Calculated properties

With HSE06, we obtain for MnSnO3 (R-3) (on the lattice of MgSnO3) a total magnetic moment per atom of 1.0 Bohr magnetons per atom.
With SOGGA, we obtain for InVSe2 (P-6m2) a N(E) within ~0.4 eV of E_F of 0.499 states/eV per atom.
With r2SCAN+rVV10, we obtain for Co2NiSn2 (R3m) a N(E) within ~0.2 eV of E_F of 0.662 states/eV per atom.
Calculations on ordered Cd0.25Zn0.75S (P3m1) with PBEsol yield a mean atomic volume of 20 Å³ per atom.
Calculations on KNa4CuO2Se (P4/mmm) with r2SCAN+D3(BJ) yield a wavenumber of the lowest-lying optical phonon at the Brillouin zone centre (negative if imaginary) of 73.43 cm-1, an average ε_∞ of 3.341, a directionally averaged long-wavelength refractive index of 1.828 and a refractive index difference n_e − n_o of 0.022.
With LAK, we obtain for Li3TaS3Te (R3m) (remark: doubtful) an electron band mass of 1.74 m_e.
With optB88-vdW, we obtain for Li2TeBr6 (P-31m) a mean atomic volume of 28 Å³ per atom.
Calculations on BaPt2Zn2 (I4/mmm) (+1.12% shear strain between [100] and [001]) with HISS yield a N(E) within ~0.2 eV of E_F of 0.249 states/eV per atom, a strain energy of 0.328 meV/atom and a shear stress τ of 0.439 GPa.
With r2SCAN, we obtain for BiSeO (I4/mmm) (+1% uniaxial strain along [001]) a wavenumber of the lowest-lying optical phonon at the Brillouin zone centre (negative if imaginary) of 50.87 cm-1.
Calculations on LaNiO3 (Imma) with PBEsol+SOC yield a N(E) within ~0.4 eV of E_F of 0.434 states/eV per atom.
With HSE06, we obtain for MnPd3 (Pm-3m) (on the lattice of MnNi3) a total magnetic moment per atom of 1.3 Bohr magnetons per atom.
With PBEsol, we obtain for WRh2Cu (Pmmm) a bulk elastic modulus of 276 GPa.
Calculations on SnCSi3 (Cm) with PBEsol yield a N(E) within ~0.4 eV of E_F of 0.124 states/eV per atom, a shear modulus (VRH average) of 53.76 GPa, an isotropic Young's modulus in the Voigt–Reuss–Hill (VRH) scheme of 136.7 GPa, a highest zone-center phonon frequency of the computed cell of 787.3 cm-1, a Poisson's ratio (Hill) of 0.271 and an empirical Vickers hardness estimate of 8.118 GPa.
With PBEsol, we obtain for Li2Ni4AsP3 (Amm2) an isotropic aggregate V_P of 5.718 km s⁻¹, a transverse sound velocity v_t of the polycrystalline aggregate of 2.634 km s⁻¹ and a Debye temperature derived from elastic moduli of 373.9 K.
Calculations on ZrIr2Fe (P4/mmm) with PET-OMat-S (machine-learned potential) yield a mean atomic volume of 15 Å³ per atom.
With HSE06, we obtain for In3P2Sb (I-4m2) a calculated E_gap of 0.6 eV.
With r2SCAN, we obtain for Tl2TaSI5 (I4mm) (remark: doubtful) a hole eff. mass (directional harmonic avg.) of 0.831 m_e.
With TASK, we obtain for Ga2SeTe2 (Cc) a calculated E_g (direct) of 2.148 eV. In the lab, Ga2SeTe2 (defect zincblende, vacancies without long-range order, F-43m) shows a band gap of 1.27 eV (optical transmission and reflectance).
Calculations on Mg4CuGa (I422) with PBEsol yield a mean atomic volume of 19 Å³ per atom.
With LDA, we obtain for Heusler CeAu2In a ⟨v_F⟩ of 2.201 10⁵ m/s, a spin polarization P close to the Fermi level of 33.05 % and a highest spin magnetic moment among all atomic sites of 0.277 Bohr magnetons.
Calculations on Pd5AgSe (P4/mmm) with GAM (remark: doubtful) yield a N(E) within ~0.2 eV of E_F of 0.517 states/eV per atom.
With LDA, we obtain for Rh2IrSb (I4/mmm) (remark: without LO-TO splitting) a highest optical phonon frequency at Γ of 214 cm-1.
Calculations on InSc2Zr (P4/mmm) with PBEsol yield an elastic tensor component C13 of 66.81 GPa, an elastic tensor component C33 of 96.34 GPa, an elastic tensor component C44 of 75.26 GPa, an isotropically averaged Drude plasma energy of 3.676 eV, an intraband plasma frequency ω_p (E ∥ ab) of 4.155 eV and a c-axis unscreened plasma energy of 2.450 eV.
With MACE-MPA-0 (machine-learned potential), we obtain for Pd (Fm-3m) (-0.8% uniaxial strain along [111]) a strain energy of 0.596 meV/atom and a uniaxial stress (tension positive) of -1.544 GPa.